First-principles data

According to DFT (PBE), Bi substituting for Te in MoTaSe$_3$Te (P3m1, trigonal) (site fraction 1/4) (remark: doubtful: it includes the strain energy of another functional's geometry) has a ΔE$_{sub}$ of 0.66 eV. According to LAK, Ge substituting for Al (site 2 of 2) in D022 Al$_3$V (I4/mmm, tetragonal) (site fraction 1/27) (remark: doubtful: it includes the strain energy of another functional's geometry) has a ΔE$_{sub}$ of 0.75 eV. At the DFT (LDA) level, a freestanding sheet of 1T-HfS$_2$ (2 ML) shows an electron affinity (EA) of 5.46 eV. At the DFT (LDA) level, MoN (P6$_3$/mmc, hexagonal) (with -0.8% equibiaxial strain applied parallel to (0001)) shows a density of states within about 0.4 eV of the Fermi energy of 0.407 states/eV per atom. At the optB88-vdW level, a sheet of SiSSe (P3m1) (2 layers) (remark: doubtful) shows an ionization energy of 6.25 eV. At the DFT (r2SCAN) level, the neutral In vacancy (site 1 of 2) in AlGa$_3$In$_2$N$_6$ (P3m1, trigonal) (pure-element reservoirs, 36-atom supercell) shows an E$_{form}$ of 5.83 eV. According to r²SCAN+rVV10, a neutral C interstitial in VSnTe4 (P2/m) (24-atom cell) has a density of states within about 0.4 eV of the Fermi energy of 0.586 states/eV per atom, a spin polarisation in the vicinity of the Fermi level of 8.06 %, a total spin moment m$_s$ of the cell of 0.572 μB and a maximum atom-resolved spin moment of 1.773 μB. At the GLLB-SC level, a sheet of Ga4TeSe2S (P2/m) (1 layer) shows a theoretical band gap E$_g$ of 2.40 eV. According to DFT (PBEsol), Al$_3$AsPSb (C222$_1$, orthorhombic) has a mean atomic volume of 24.0 Å³ per atom. According to SevenNet-l3i5+D3(BJ) (machine-learned potential), S substituting for N (site 2 of 2) in β-Si3N4 (P63/m) (1 in 16) has a ΔE$_{sub}$ of 3.22 eV. At the DFT (PBEsol) level, a (001)-oriented SnCdO$_3$ surface (C2/m, monoclinic) (14.1 Å slab) shows an average nearest-neighbor distance of 2.061 Å, a film thickness measured between the outermost atomic centers of 12.91 Å and a minimum interatomic distance of 2.002 Å. According to PBEsol+U, F substituting for O in TiO$_2$ (P6$_4$22, hexagonal) (dopant: F, 5.56%) has a total spin moment m$_s$ of the cell of 1 μB and a maximum atom-resolved spin moment of 0.344 μB. At the DFT (PBE) level, VNbO$_5$ (Cc, monoclinic) shows a ΔE$_f$ of -2.46 eV atom⁻¹. At the DFT (LDA) level, a sheet of Hf2ZrSe4Te2 (C2/m) (2 layers) (remark: doubtful) shows a density of states within about 0.2 eV of the Fermi energy of 0.161 states/eV per atom. At the DFT (PBEsol) level, a freestanding sheet of HfSeTe shows a WF of 4.84 eV. According to DFT (PBEsol), Cr$_2$CaO$_4$ (I4$_1$/amd, tetragonal) has an a-axis length of 6.114 Å and a unit-cell parameter c of 8.646 Å. At the PBE+D3(BJ) level, neutral Sb on the As site (site 5 of 7) in SbAs$_7$ (Pm, monoclinic) (supercell of 64 atoms, under antimony-rich conditions) shows an E$_{form}$ of 0.17 eV. According to PW91, Ag3Cu3In2 (Pmm2) (remark: doubtful: it includes the strain energy of another functional's geometry) has a ΔE$_f$ of 0.18 eV atom⁻¹. According to r²SCAN+SOC, a (111)-oriented antifluorite Li$_2$Se surface (Fm$\bar{3}$m, cubic) (17.4 Å slab) has a surface energy σ of 0.34 J/m². At the DFT (r2SCAN) level, the neutral Ti vacancy (next to 3 C and 3 N) in Ti$_3$CN$_2$ (P$\bar{3}$m1, trigonal) (pure-element reservoirs, 24-atom supercell) shows an E$_{form}$ of 5.31 eV. According to hybrid DFT (HSE06), AuAsP$_2$Se$_7$ (C2, monoclinic) has a theoretical minimum direct energy gap of 1.327 eV. According to HSE06@PBE, a freestanding sheet of GaLiCl$_4$ (C2/m, monoclinic) (thickness 1 layer) has an electron affinity (EA) of 4.17 eV. At the DFT (PBE) level, a (100)-oriented Al$_2$NiCo surface (P2$_1$, monoclinic) (9.1 Å slab) shows a WF of 4.53 eV. According to DFT (PBEsol), Ti substituting for Y in AlRu$_3$YSi (P$\bar{6}$m2, hexagonal) (site fraction 1/6) has a density of states within about 0.4 eV of the Fermi energy of 0.906 states/eV per atom. According to DFT (PBE), W substituting for Ti in Co$_4$CrTi (F$\bar{4}$3m, cubic) (site fraction 1/4) has a ΔE$_{sub}$ of 1.02 eV. At the LAK level, the neutral Ge self-interstitial in Si$_4$GeC$_3$ (P$\bar{4}$3m, cubic) (supercell size: 32 atoms) shows a density of states within about 0.4 eV of the Fermi energy of 0.065 states/eV per atom. At the DFT (LDA) level, Li substituting for Na in rock-salt NaI (site fraction 1/16) (remark: doubtful: it includes the strain energy of another functional's geometry) shows a ΔE$_{sub}$ of 0.13 eV. At the DFT (LDA) level, a freestanding sheet of WSSe (R3m, rhombohedral) (2 ML) (remark: doubtful) shows an electron affinity (EA) of 4.82 eV. At the DFT (LDA) level, MoW$_3$S$_8$ (Pmm2, orthorhombic) shows a theoretical largest energy gap near the Fermi level of 0.876 eV and a theoretical HOMO-LUMO gap of 0.876 eV. In experiments on Mo0.25W0.75S2 (alloy, P63/mmc), the optical gap is 1.9 eV (1 layer, reflectance contrast at room temperature). According to DFT (r2SCAN), a (110)-oriented InSb surface (9.3 Å slab) has an electron affinity (EA) of 3.85 eV. Experiment gives it an electron affinity of 4.59 eV (single crystal, (110) face, photoelectric threshold minus gap). At the DFT (PBEsol) level, a (110)-oriented ScNaCs$_2$I$_6$ surface (Fm$\bar{3}$m, cubic) (16.8 Å slab) shows an average nearest-neighbor distance of 3.094 Å, a film thickness measured between the outermost atomic centers of 16.34 Å and a minimum interatomic distance of 2.761 Å. At the DFT (PBEsol) level, Si$_4$Ge$_3$C (P$\bar{4}$3m, cubic) shows a longitudinal wave speed c$_L$ in a polycrystal of 6.864 km/s, a transverse wave speed c$_T$ in a polycrystalline solid of 4.056 km/s and a θ$_D$ from the mean sound velocity of 511.3 K.